DFT results

Task: estimate the HSE06@PBE result for the (010) surface of GaAlN2 (Pmc21) (16.5 Å film).
Answer: calculated smallest valence-to-conduction band gap at the same k-point 3.550 eV

Task: estimate the HSE06@PBE result for a (010) slab of MgZnO2 (Cm) (5.0 Å slab).
Answer: calculated smallest valence-to-conduction band gap at the same k-point 3.816 eV
Experiment gives MgZnO2 (alloy, P63mc) a band gap of 4.5 eV (film).

Task: estimate the HSE06@PBE result for ZrGe2SiO8 (Cmmm).
Answer: calculated smallest valence-to-conduction band gap at the same k-point 4.091 eV

Task: estimate the LDA result for an atomically thin sheet of Hf2ZrSe6 (P-31m) (3 monolayers).
Answer: calculated smallest valence-to-conduction band gap at the same k-point 1.144 eV